Computed values

- Sc4MgZn3Sn4 (Imm2): DFT (PBEsol) average volume per atom 19.9 A^3/atom
- CsBrF2 (Pnnm, no. 58): HSE06+BSE binding energy of the lowest Q = 0 exciton 3.834 eV, lowest bright exciton energy 3.323 eV
- MgZnSn2O6 (Imm2, no. 44): MS1 conduction-band effective mass 0.28 m_e
- La2Si3 (Imm2, no. 44): HISS+SOC DOS within ~0.2 eV of EF 0.279 states/eV per atom
- Ge2Sn5Si (Cmm2, no. 35), +3% (001) biaxial strain: SevenNet-0 (machine-learned potential) average volume per atom 33.3 A^3/atom
- TiVGe (I4/mmm, no. 139), +1% axial strain in the [100] direction: r2SCAN+SOC DOS within ~0.2 eV of EF 0.519 states/eV per atom
- BSi2As (I-42d), at 3 GPa: hybrid DFT (HSE06) average volume per atom 15.8 A^3/atom
- Mg3Au2Cu (Cmmm, no. 65): HSEsol softest optical mode frequency at q = 0 (negative if unstable) 42.93 cm-1
- KYS2 (R-3m, no. 166), (11-20)-plane biaxial strain: +2%, cell clamped out of plane: hybrid DFT (HSE06) computed electronic band gap 3.35 eV; vs experiment: KYS2 (R-3m): band gap 4.01 eV (doped, band edge in photoluminescence excitation)
- TaVCrRu (P4mm, no. 99): MACE-MPA-0 (machine-learned potential) E_form -0.26 eV/atom
- silver(II) fluoride (AgF2) (P21/c, no. 14), +1% (001) biaxial strain: DFT (PBEsol) DOS within ~0.2 eV of EF 0.440 states/eV per atom, ΔE vs. the undeformed cell 0.242 meV/atom, average in-plane stress (σxx + σyy)/2 (tensile > 0) 0.260 GPa
- MgSiPAs (I212121, no. 24): hybrid DFT (HSE06) computed electronic band gap 1.88 eV
- Ba2N2Br (C2/c, no. 15), -0.8% axial strain in the [100] direction: DFT (PBEsol) computed electronic band gap 0.00 eV
- TiSnPtTe6 (P3m1): HSE06+D3(BJ) bulk modulus B 53 GPa
- L21 CrCo2Al, (001)-plane biaxial strain: +2%, cell clamped out of plane: PBEsol+SOC DOS within ~0.2 eV of EF 1.071 states/eV per atom, highest spin moment of any atom 1.546 Bohr magnetons, maximum absolute local orbital moment 0.016 Bohr magnetons
- TlVF6 (R-3m, no. 166), at the lattice parameters of TlTaF6: DD-RSH-CAM computed lowest direct band-gap energy E_dir 6.233 eV
- Fr2MgTe2 (Ibam, no. 72): DFT (r2SCAN) directional harmonic mean hole mass ⟨1/mh*⟩⁻¹ 1.250 m_e
- D022 niobium trialuminide: DFT-LDA softest optical mode frequency at q = 0 (negative if unstable) 174.4 cm-1
- ScIn2N3 (P-3m1, no. 164), -0.5% (0001) biaxial strain: PET-OMat-S+D3(BJ) (machine-learned potential) average lattice thermal conductivity at room temperature 10.26 W m⁻¹ K⁻¹, in-plane (⊥ c) lattice thermal conductivity at room temperature 10.58 W m⁻¹ K⁻¹, lattice thermal conductivity κL along c at room temperature 9.612 W m⁻¹ K⁻¹, orientation-averaged phonon thermal conductivity at room temperature for isotopically pure material 10.27 W m⁻¹ K⁻¹
- Ag2HfI6 (R-3, no. 148): rVV10 stiffness matrix element C13 11.77 GPa, stiffness matrix element C33 28.49 GPa, stiffness matrix element C44 7.15 GPa, Poisson's ratio (Voigt–Reuss–Hill average) 0.324
- Ba2Co2OSe2F2 (I4/mmm, no. 139): hybrid DFT (HSE06) (remark: doubtful) computed electronic band gap 1.61 eV
- Ga4AlAs2Bi3 (Imm2, no. 44), at the lattice parameters of Ga4AlAs2Sb3: WC DOS within ~0.2 eV of EF 0.033 states/eV per atom
- L12 Ni3Sn (Pm-3m), +1.6% uniaxial strain along [001], other dimensions held: HISS (remark: without LO-TO splitting) maximum zone-center phonon frequency (no LO-TO splitting) 256 cm-1
- W3Fe5 (P4/mmm, no. 123), external pressure of 1.5 GPa: DFT (r2SCAN) average volume per atom 13.0 A^3/atom